Computed values

Compound, Space group, measured, Functional, Lattice constant a [Å], Lattice constant c [Å]
calcium zinc phosphide (CaZn2P2), P-3m1, "a = 4.038, c = 6.836 Å (diffraction)", r²SCAN+D4, 4.000, 6.781